Simulation summary

compound	space group	system	functional	remark	V/N [Å3/atom]	experiment
HgHF	P4/nmm, No. 129	-	SevenNet-l3i5 (machine-learned potential)	-	12	-
Ni₅PtCu₁₀	Cmmm, No. 65	-	EAM (force field)	-	11	-
AuCrS₂	P2/c, No. 13	-	DFT-r2SCAN	not the ground state	19	AuCrS2 (R3m): volume = 18.78 Å³/atom (diffraction)
BeHgSiSe₄	I4̄, No. 82	-	PET-OMAD-S (machine-learned potential)	-	23	-
C₁₈H₂₂Al₂O₄Se₂	P1̄, No. 2	at 1 gigapascals	PET-OMat-S+D3(BJ) (machine-learned potential)	-	10	C18H22Al2O4Se2 (P-1) at ambient pressure: volume = 11.39 Å³/atom (163 K, diffraction)
AlMo₃	Immm, No. 71	-	DFT-r2SCAN	-	15	-
Sr2HfSe4	P21/m	-	DFT-r2SCAN	-	31	-
C₁₀Cl₄N₄S₄	P2₁/c, No. 14	-	r2SCAN+D3(BJ)	-	17	-
SrLa₂RuO₆	R3̄, No. 148	-	DFT-PBEsol	-	14	-
C₆H₈N₂O₄	P2₁/c, No. 14	-	vdW-DF3-opt2	-	10	volume = 10.45 Å³/atom (180 K, diffraction)
Sn₃Se₄	C2/m, No. 12	-2% isotropic strain within the (001) plane	MACE-MPA-0 (machine-learned potential)	-	29	-
Na₂SiMoN₄	I4̄, No. 82	+4.5% isotropic strain within the (001) plane	DFT-PBEsol	-	14	-
Al₈N₂P₄SbAs	Fmm2, No. 42	uniaxial strain ε = +1.5% along [001]	DFT-r2SCAN	-	19	-
Cu₂AlBSe₄	I4̄, No. 82	-	DFT-HSE06	-	19	-
Rh₃Cu₂	R3̄m, No. 166	-	PET-OMAD-S (machine-learned potential)	-	13	-
Al₂Te₂S₃	C2/m, No. 12	-	r2SCAN+D3(BJ)	-	26	-